Calculations on tetragonal lithium nickelate (LiNiO2) (space group I4_1/amd) (double counting: following, kelvin: 600) with PBEsol+DMFT at 600 K, paramagnetic yield a paramagnetic bandgap E_g calculated with DMFT of 0.0 eV, a largest long-lived local moment along one axis in paramagnetic DMFT of 1.0 μB and a largest equal-time local moment along one axis in DMFT of 1.34 μB. When LiNiO2 (R-3m) is measured, the band gap is 0.4 eV (powder). Calculations on trigonal MnTiI4 (space group P-3m1) (double counting: following, kelvin: 600) with PBEsol+DMFT at 600 K, paramagnetic yield a paramagnetic bandgap E_g calculated with DMFT of 1.0 eV, a largest long-lived local moment along one axis in paramagnetic DMFT of 4.9 μB and a largest equal-time local moment along one axis in DMFT of 4.88 μB. With PBEsol+DMFT at 600 K, paramagnetic, we obtain for tetragonal FeRhSbO6 (space group P4_2nm) (double counting: following, kelvin: 600) a paramagnetic bandgap E_g calculated with DMFT of 0.0 eV, a largest long-lived local moment along one axis in paramagnetic DMFT of 4.1 μB and a largest equal-time local moment along one axis in DMFT of 4.20 μB. Calculations on tetragonal spinel trimanganese tetroxide (double counting: following, kelvin: 600) with PBEsol+DMFT at 600 K, paramagnetic yield a paramagnetic bandgap E_g calculated with DMFT of 2.3 eV, a largest long-lived local moment along one axis in paramagnetic DMFT of 4.8 μB and a largest equal-time local moment along one axis in DMFT of 4.83 μB. With PBEsol+DMFT at 600 K, paramagnetic, we obtain for monoclinic ThV2O6 (space group C2/m) (double counting: following, kelvin: 600) a paramagnetic bandgap E_g calculated with DMFT of 0.0 eV, a DMFT mass enhancement of 6.1, a Sommerfeld parameter γ per f.u. in dynamical mean-field theory (DMFT) of 67.6 mJ/(mol K²), a largest long-lived local moment along one axis in paramagnetic DMFT of 1.0 μB and a largest equal-time local moment along one axis in DMFT of 1.54 μB. With PBEsol+DMFT at 600 K, paramagnetic, we obtain for TlVI3 (space group P63/mmc) (double counting: following, kelvin: 600) a paramagnetic bandgap E_g calculated with DMFT of 1.5 eV, a largest long-lived local moment along one axis in paramagnetic DMFT of 3.0 μB and a largest equal-time local moment along one axis in DMFT of 3.10 μB. Calculations on tetragonal BeMnF4 (space group I4_1/amd) (double counting: following, kelvin: 600) with PBEsol+DMFT at 600 K, paramagnetic yield a paramagnetic bandgap E_g calculated with DMFT of 8.2 eV, a largest long-lived local moment along one axis in paramagnetic DMFT of 4.9 μB and a largest equal-time local moment along one axis in DMFT of 4.94 μB. With PBEsol+DMFT at 600 K, paramagnetic, we obtain for rhombohedral FeScO2 (space group R-3m) (double counting: following, kelvin: 600) a paramagnetic bandgap E_g calculated with DMFT of 1.1 eV, a largest long-lived local moment along one axis in paramagnetic DMFT of 3.1 μB and a largest equal-time local moment along one axis in DMFT of 3.13 μB. With PBEsol+DMFT at 600 K, paramagnetic, we obtain for orthorhombic MnVO3 (space group Pna2_1) (double counting: following, kelvin: 600) a paramagnetic bandgap E_g calculated with DMFT of 0.0 eV, a largest long-lived local moment along one axis in paramagnetic DMFT of 4.8 μB and a largest equal-time local moment along one axis in DMFT of 4.84 μB. Calculations on monoclinic Ca2FeO4 (space group C2/m) (double counting: following, kelvin: 600) with PBEsol+DMFT at 600 K, paramagnetic yield a paramagnetic bandgap E_g calculated with DMFT of 1.4 eV, a largest long-lived local moment along one axis in paramagnetic DMFT of 3.9 μB and a largest equal-time local moment along one axis in DMFT of 3.98 μB. Calculations on Ca2CrSbO6 (space group P-31c) (double counting: following, kelvin: 600) with PBEsol+DMFT at 600 K, paramagnetic yield a paramagnetic bandgap E_g calculated with DMFT of 2.5 eV, a largest long-lived local moment along one axis in paramagnetic DMFT of 3.0 μB and a largest equal-time local moment along one axis in DMFT of 3.08 μB. With PBEsol+DMFT at 600 K, paramagnetic, we obtain for monoclinic MnHAsO3 (space group P2_1) (double counting: following, kelvin: 600) a paramagnetic bandgap E_g calculated with DMFT of 4.6 eV, a largest long-lived local moment along one axis in paramagnetic DMFT of 4.8 μB and a largest equal-time local moment along one axis in DMFT of 4.86 μB. With PBEsol+DMFT at 600 K, paramagnetic, we obtain for triclinic CaMn3B8O16 (space group P1) (double counting: following, kelvin: 600) a paramagnetic bandgap E_g calculated with DMFT of 6.2 eV, a largest long-lived local moment along one axis in paramagnetic DMFT of 4.9 μB and a largest equal-time local moment along one axis in DMFT of 4.89 μB. With PBEsol+DMFT at 600 K, paramagnetic, we obtain for trigonal LiMnTiBr6 (space group P312) (double counting: following, kelvin: 600) a paramagnetic bandgap E_g calculated with DMFT of 0.6 eV, a largest long-lived local moment along one axis in paramagnetic DMFT of 4.9 μB and a largest equal-time local moment along one axis in DMFT of 4.87 μB. With PBEsol+DMFT at 600 K, paramagnetic, we obtain for orthorhombic CaFe3O5 (space group Cmcm) (double counting: following, kelvin: 600) (remark: probably too wide) a paramagnetic bandgap E_g calculated with DMFT of 3.8 eV. Calculations on tetragonal LiMgCrF6 (space group P4_2nm) (double counting: following, kelvin: 600) with PBEsol+DMFT at 600 K, paramagnetic yield a paramagnetic bandgap E_g calculated with DMFT of 4.3 eV, a largest long-lived local moment along one axis in paramagnetic DMFT of 2.9 μB and a largest equal-time local moment along one axis in DMFT of 3.02 μB.